CaCO3 [Ama2, no. 40] by DFT (PBEsol) => average volume per atom 12.2 Å3/atom; vs measured: volume 12.22 Å³/atom (diffraction)
Ga4P3As [P-4m2], -2.4% biaxial strain in the (001) plane, other dimensions held by r²SCAN+D3(BJ) => strain energy 16.46 meV atom⁻¹, average of the two in-plane principal stresses (tension taken as positive) -5.488 GPa
BiSeCl [Pnma, no. 62], in the BiSCl lattice by HSE06@PBE => calculated energy band gap 1.77 eV
NaTiSSe [Pmm2, no. 25], +2% (001) biaxial strain by r2SCAN meta-GGA => maximum atom-resolved spin moment 0.926 μ_B